CuAl₆ in I4/mmm, under biaxial strain of -2.25% in the (001) plane, other dimensions fixed by DFT (PBEsol) -> density of states within about 0.2 eV of the Fermi energy 0.356 states/eV per atom, strain energy 10.81 meV per atom, average in-plane stress (σxx + σyy)/2 (tensile > 0) -5.276 GPa
AuNi2Sn2 in Pmma by DFT-LDA -> volume 16 Å3/atom
SbIn3S6 in P21/m by r2SCAN meta-GGA -> volume 24 Å3/atom
4H-ZnS in P63mc by HSE06 hybrid DFT -> volume 20 Å3/atom; vs experiment: volume = 19.81 Å³/atom (4-layer polytype, diffraction)
ZrRhPdPt in Pmmm by PET-OMat-S (machine-learned potential) -> ΔHf -0.9 eV atom⁻¹
CoAuCu₄Sn₆ in P3̄m1, at 5 GPa by DFT-LDA -> density of states within about 0.4 eV of the Fermi energy 0.422 states/eV per atom
NbMoRuCo in F-43m by PBEsol+DMFT -> largest local d moment surviving at long times in the paramagnet 0.710 μB, max. instantaneous d moment 1.772 μB, quasiparticle mass renormalisation 1.628
HfMo2N2 in Immm by r²SCAN+SOC -> density of states within about 0.2 eV of the Fermi energy 0.427 states/eV per atom
ordered Al₀.₅Ga₀.₅Te in Cm by PET-OMAD-S+D3(BJ) (machine-learned potential) -> volume 28 Å3/atom
KLiZnO₂ in C2/m, under uniaxial strain of +2.4% in the [001] direction by HSE06 hybrid DFT -> theoretical electronic band gap 3.9 eV
TaSi5CGe5 in P3m1 by r2SCAN meta-GGA -> cell length a 3.760 angstrom, cell parameter along the c axis 19.45 angstrom, ρ 4.856 g cm⁻³, average nearest-neighbor distance 2.283 angstrom
Al₃N₂As in Cmc2₁, +2.25% (001) biaxial strain by HSE06 hybrid DFT -> longest N–neighbour distance in the first coordination sphere 1.994 angstrom, (001) out-of-plane strain -1.367 %
MgHF in Ima2 by DFT-LDA (remark: doubtful: it includes the strain energy of another functional's geometry) -> energy per atom referenced to the Pmn21 atomic arrangement 0.477 meV per atom
NiMoF₆ in R3̄, +2.4% axial strain along [0001] at fixed cross-section by r2SCAN meta-GGA -> maximum local spin moment 1.738 μB, strain energy 2.186 meV per atom, uniaxial stress (+ tensile, − compressive) 2.337 GPa
NaLiVF6 in P312 by CHGNet 0.3.0 (machine-learned potential) -> volume 12 Å3/atom
MgCd₃TeSe₃ in Cm by r2SCAN meta-GGA (remark: doubtful: it includes the strain energy of another functional's geometry) -> ΔHf -0.9 eV atom⁻¹
AlB₂N₃ in Cmc2₁ by DFT (PBEsol) -> volume 7 Å3/atom
Zr2CrHf2Mn in Cmcm, on the lattice of Zr2CrTi2Mn by DFT (PBEsol) -> density of states within about 0.4 eV of the Fermi energy 1.011 states/eV per atom, polycrystalline shear modulus in the Voigt-Reuss-Hill approximation 39.64 GPa, VRH Young's modulus 111.5 GPa, ν_VRH 0.407, longitudinal sound speed in the polycrystalline material 4.768 km/s, transverse sound velocity vt of the polycrystalline aggregate 1.890 km/s
SrAg₂GeS₂Se₂ in P2₁2₁2 by r2SCAN meta-GGA -> volume 24 Å3/atom
SrHfN2O8 in P-3 by MACE-MPA-0 (machine-learned potential) -> polycrystalline shear modulus in the Voigt-Reuss-Hill approximation 20.88 GPa, VRH Young's modulus 55.58 GPa, elastic stiffness coefficient c11 107.2 GPa, elastic stiffness coefficient c12 28.82 GPa, elastic stiffness coefficient c13 35.22 GPa, elastic stiffness coefficient c33 82.03 GPa
SrCuF₄ in I4₁/a by HSE06 hybrid DFT -> maximum local spin moment 0.823 μB
MgHgPb₂As₄ in I4̄, +1% (001) biaxial strain by r2SCAN meta-GGA -> volume 30 Å3/atom
Pt₅PdS₁₂ in C2/m, under uniaxial strain of -0.8% in the [100] direction by r²SCAN+D3(BJ) (remark: doubtful) -> CBM effective mass 0.34 m₀
Sn₃S₃Se₂Te in P3m1 by optB88-vdW (remark: doubtful: it includes the strain energy of another functional's geometry) -> ΔHf -0.4 eV atom⁻¹
Ba2CaO3 in P-3m1 by r2SCAN meta-GGA -> polycrystalline shear modulus in the Voigt-Reuss-Hill approximation 42.72 GPa, VRH Young's modulus 109.7 GPa, elastic stiffness coefficient c11 131.5 GPa, elastic stiffness coefficient c12 58.19 GPa, elastic stiffness coefficient c13 56.67 GPa
Ti₈MnWCo₂ in C2/m, shear strain of +1.5% between the [100] and [010] directions by DFT (PBEsol) -> density of states within about 0.4 eV of the Fermi energy 1.307 states/eV per atom, strain energy 0.847 meV per atom, shear component of the stress tensor 1.256 GPa
Pt₇Pd in Fm3̄m by GFN1-xTB (tight binding) -> elastic stiffness coefficient c11 191.1 GPa, elastic stiffness coefficient c12 181.2 GPa, elastic stiffness coefficient c44 -7.38 GPa
α-Sr₂VO₄, under biaxial strain of -1.5% in the (100) plane, other dimensions fixed by r2SCAN meta-GGA -> average nearest-neighbor distance 2.072 angstrom, shortest center-to-vertex distance in the Sr coordination polyhedron 2.442 angstrom, longest Sr–neighbour distance in the first coordination sphere 2.670 angstrom
Be₂AlGaSi₂N₆ in P1 by HSE06 hybrid DFT -> theoretical lowest direct bandgap 6.144 eV, harmonic mean of the directional hole effective masses 0.819 m₀
SrGeF in R3̄m by SevenNet-l3i5 (machine-learned potential) (remark: without LO-TO splitting) -> maximum zone-center phonon frequency (no LO-TO splitting) 233 1/cm
C₂H₁₂B₂N₂ in P2₁/c by r²SCAN+D3(BJ) -> theoretical electronic band gap 6.7 eV
PtCuGaZn in F4̄3m by MACE-MPA-0 (machine-learned potential) -> volume 14 Å3/atom